How well do first-principles methods describe YbH2 (Fm-3m)?

Volume
- calculated, r²SCAN: 11.83 Å³/atom
- lab: 12.08 Å³/atom (diffraction)
- lab: 12.13 Å³/atom (diffraction)